Simulation summary

tetragonal Pb2ZrRuO6 (P4mm, No. 99) (pressurized to 7.5 GPa) was studied in GGA-PBEsol, where its volume equals 13 Å³/atom.
trigonal ordered Sn0.75Si0.25 (P3m1, No. 156) (under uniaxial strain of -1.5% in the [0001] direction) was studied in GGA-PBE, where its volume equals 32 Å³/atom.
barium monoferrite (BaFe2S4) (under uniaxial strain of +2% in the [100] direction) was studied in GGA-PBE, where its volume equals 23 Å³/atom.
orthorhombic In4N3P (Pmm2, No. 25) was studied in GGA-PBEsol, where its volume equals 18 Å³/atom.
Within DFT-LDA, Ag2Cu2PBr (P4mm) is found to have a volume of 17 Å³/atom.
In5AlP6 (Cm) (+1.5% uniaxial strain along [001]) was studied in r²SCAN, where its volume equals 25 Å³/atom.
Within GGA-PBEsol, hexagonal Li3Sb (P63/mmc) is found to have a volume of 19 Å³/atom. Experiment gives it a volume of 19.88 Å³/atom (diffraction).
orthorhombic W2MoSe9 (Cmmm, No. 65) was studied in PET-MAD-S 1.6 (machine-learned potential), where its volume equals 32 Å³/atom.
Within MACE-MPA-0 (machine-learned potential), Fe3Al (P63/mmc) (at 12 GPa) is found to have a volume of 11 Å³/atom.
orthorhombic SnMgO2 (Imma, No. 74) (+3% (001) biaxial strain) was studied in rev-vdW-DF2, where its volume equals 17 Å³/atom.
Within GGA-PBE, hexagonal DyNiAs (P63/mmc, No. 194) is found to have a volume of 18 Å³/atom.
Within r²SCAN, rhombohedral NaYS2 (R-3m, No. 166) is found to have a volume of 23 Å³/atom. Experiment gives NaYS2 (R-3m) a volume of 22.49 Å³/atom (302 K, diffraction).